Within r²SCAN, orthorhombic La₃InTe₂ (Immm, No. 71) is found to have a bulk elastic modulus of 51 GPa.

Within r²SCAN, orthorhombic Zr₆GaC₄ (Cmcm, No. 63) is found to have a bulk elastic modulus of 175 GPa.

orthorhombic ruthenium diselenide (RuSe₂) (Pnnm, No. 58) was studied in r²SCAN, where its bulk elastic modulus equals 141 GPa.

tetragonal Ca₂Bi (I4/mmm, No. 139) was studied in r²SCAN+rVV10, where its bulk elastic modulus equals 36 GPa.

monoclinic Hg₂Si₂Sb₃P (C2, No. 5) was studied in r²SCAN+rVV10, where its bulk elastic modulus equals 60 GPa.

tetragonal thallium metaborate (TlBO₂) (P4₁, No. 76) was studied in r²SCAN, where its bulk elastic modulus equals 22 GPa.

Within r²SCAN, Pa3Si (Pm-3m) is found to have a bulk elastic modulus of 116 GPa.

orthorhombic Fe₂Pd₃ (Cmcm, No. 63) was studied in r²SCAN, where its bulk elastic modulus equals 172 GPa.

Within r²SCAN+rVV10, monoclinic Ba₂MgCl₆ (P2₁/c, No. 14) is found to have a bulk elastic modulus of 27 GPa.

Within r²SCAN, cubic Mn₃Ni₂₀P₆ (Fm-3m, No. 225) is found to have a bulk elastic modulus of 199 GPa.

monoclinic SrMgP₃O₂N₅ (P2₁/c, No. 14) was studied in r²SCAN, where its bulk elastic modulus equals 111 GPa.

Within r²SCAN+U, rhombohedral In₃CrO₆ (R-3, No. 148) is found to have a bulk elastic modulus of 179 GPa.

Within r²SCAN+rVV10, hexagonal AuScO₂ (P6₃/mmc, No. 194) is found to have a bulk elastic modulus of 155 GPa.

cubic spinel zinc thioaluminate was studied in r²SCAN, where its bulk elastic modulus equals 95 GPa.

orthorhombic CaMg₂Pt (Cmcm, No. 63) was studied in r²SCAN, where its bulk elastic modulus equals 53 GPa.

Within r²SCAN, tetragonal LiSmS₂ (I4₁/amd, No. 141) is found to have a bulk elastic modulus of 54 GPa.

orthorhombic Rb₂SrBr₄ (Pbam, No. 55) was studied in r²SCAN+rVV10, where its bulk elastic modulus equals 17 GPa.

V2ReOs (Fm-3m) was studied in r²SCAN, where its bulk elastic modulus equals 301 GPa.

hexagonal cadmium telluride (CdTe) (P6₄22, No. 181) was studied in r²SCAN+rVV10, where its bulk elastic modulus equals 48 GPa. As measured, CdTe (zincblende, F-43m) has a bulk modulus of 42 GPa (powder, high-pressure XRD).

HoFeAl (Amm2) was studied in r²SCAN, where its bulk elastic modulus equals 86 GPa.

Within r²SCAN, monoclinic Ti₃Al₇ (C2/m, No. 12) is found to have a bulk elastic modulus of 117 GPa.

HgCd4Ga2Se8 (P2) was studied in r²SCAN+rVV10, where its bulk elastic modulus equals 46 GPa.

Within r²SCAN+U, trigonal Cr₂UO₆ (P-31m, No. 162) is found to have a bulk elastic modulus of 219 GPa.

Hg2GeSe4 (I-4) was studied in r²SCAN, where its bulk elastic modulus equals 34 GPa.

Within r²SCAN, Cr2TaO6 (P42/mnm) is found to have a bulk elastic modulus of 245 GPa.

tetragonal PuHgBi₂ (P4/mmm, No. 123) was studied in r²SCAN, where its bulk elastic modulus equals 53 GPa.

Ba5(BO3)3F (Pnma) was studied in r²SCAN, where its bulk elastic modulus equals 57 GPa.

cubic GeTe (Fm-3m) was studied in r²SCAN, where its bulk elastic modulus equals 52 GPa. As measured, GeTe (R3m) has a bulk modulus of 49.9 GPa.

orthorhombic ZnGa₃ON₃ (Pmn2₁, No. 31) was studied in r²SCAN, where its bulk elastic modulus equals 184 GPa.

LaCuIn5 (P4/mmm) was studied in r²SCAN, where its bulk elastic modulus equals 59 GPa.

Within r²SCAN+rVV10, rhombohedral Sr₃Pt₂ (R-3, No. 148) is found to have a bulk elastic modulus of 41 GPa.

Within r²SCAN, MnCo6Al5 (P-3m1) is found to have a bulk elastic modulus of 188 GPa.